{"formula": "beta-cristobalite SiO2", "sg": "I-42d", "case": "+1.5% biaxial strain in the (001) plane", "experiment": "unstrained SiO2 (P42/mnm): optical gap = 8.75 eV (single crystal, 290 K, optical absorption threshold)", "xc": "GW (G0W0@PBE)", "theoretical direct band gap [eV]": 8.767}
{"formula": "Al2NP", "sg": "R3m", "xc": "r2SCAN0", "theoretical direct band gap [eV]": 1.216}
{"formula": "YScIn2N4", "sg": "Fmmm", "case": "+3% uniaxial strain along [010]", "xc": "PBE", "theoretical direct band gap [eV]": 1.225}
{"formula": "cubic ZrO2", "sg": "Fm-3m", "experiment": "ZrO2 (monoclinic, P21/c): smallest direct gap = 5.3 eV (electron energy loss spectroscopy)", "xc": "WC", "theoretical direct band gap [eV]": 3.764}
{"formula": "beta-Ge3N4", "sg": "P63/m", "case": "+0.5% biaxial strain in the (0001) plane", "xc": "GLLB-SC", "theoretical direct band gap [eV]": 3.270}
{"formula": "PbCdSSe", "sg": "R3m", "xc": "GLLB-SC", "theoretical direct band gap [eV]": 2.459}
{"formula": "strontia (SrO)", "sg": "P6_3/mmc", "case": "input structure: wurtzite (B4)", "experiment": "SrO (Fm-3m): smallest direct gap = 5.79 eV (at X, at an unstated temperature, by optical measurements, on a single crystal)", "xc": "GW (G0W0@PBE)", "theoretical direct band gap [eV]": 4.084}
{"formula": "Zn2SeTe", "sg": "R3m", "experiment": "ZnSe0.5Te0.5 (alloy, F-43m): band gap = 2.3 eV", "xc": "GW (G0W0@PBE)", "theoretical direct band gap [eV]": 1.275}
{"formula": "Ba2TiSnO6", "sg": "P4mm", "xc": "LDA", "theoretical direct band gap [eV]": 3.118}
{"formula": "KLaTi2O6", "sg": "Amm2", "case": "under biaxial strain of +1% in the (001) plane, other dimensions fixed", "xc": "RPBE", "theoretical direct band gap [eV]": 2.797}
{"formula": "La2ScInO6", "sg": "P2_1/c", "case": "-1.2% biaxial strain parallel to (001)", "xc": "PBEsol", "theoretical direct band gap [eV]": 4.298}
{"formula": "tetragonal BTO", "experiment": "smallest direct gap = 3.13 eV (tetragonal, single crystal, 298 K, from k^2 extrapolation, optical absorption edge)", "xc": "HSE06", "theoretical direct band gap [eV]": 3.766}
{"formula": "SrBiO2I", "sg": "Cmcm", "case": "[100] axis strained uniaxially by -1.5%", "xc": "HSE06@PBE", "theoretical direct band gap [eV]": 4.280}
{"formula": "lithium orthothiophosphate (Li3PS4)", "sg": "I-42m", "case": "under biaxial strain of +1.5% in the (110) plane, other dimensions fixed", "xc": "PBE", "theoretical direct band gap [eV]": 2.747}
{"formula": "hafnium orthosilicate (HfSiO4)", "sg": "P2_1/m", "case": "lattice parameters set to HfTiO4 values", "xc": "PBE", "theoretical direct band gap [eV]": 4.070}
{"formula": "antifluorite magnesium stannide", "sg": "Fm-3m", "case": "at 3 GPa", "experiment": "Mg2Sn (Fm-3m) at ambient pressure: smallest direct gap = 1.2 eV", "xc": "PBE0", "theoretical direct band gap [eV]": 3.010}
{"formula": "BaSrH4", "sg": "P4/mmm", "xc": "PBEsol", "theoretical direct band gap [eV]": 0.678}
{"formula": "W2SSe3", "sg": "P3m1", "case": "[1-100] axis strained uniaxially by +1%", "xc": "LAK", "theoretical direct band gap [eV]": 1.404}
{"formula": "Ge3Si3N8", "sg": "R3", "case": "[0001] axis strained uniaxially by +0.75%", "xc": "PBE", "theoretical direct band gap [eV]": 2.859}
{"formula": "SnSiO3", "case": "sheet", "xc": "HSE06@PBE", "theoretical direct band gap [eV]": 4.904}
{"formula": "CaMgCl4", "sg": "C2/m", "case": "[010] axis strained uniaxially by -1%", "xc": "PBE+D3(BJ)", "theoretical direct band gap [eV]": 5.089}
{"formula": "Zn2SSe", "sg": "P3m1", "case": "at 3 GPa", "xc": "HSE06", "theoretical direct band gap [eV]": 2.625}
{"formula": "rhombohedral Bi2Te3", "sg": "R-3m", "experiment": "smallest direct gap = 0.18 eV", "xc": "B3LYP", "theoretical direct band gap [eV]": 1.239}
{"formula": "SnMoS4", "sg": "P-6m2", "case": "-1.2% biaxial strain in the (0001) plane", "xc": "r2SCAN+rVV10", "theoretical direct band gap [eV]": 1.309}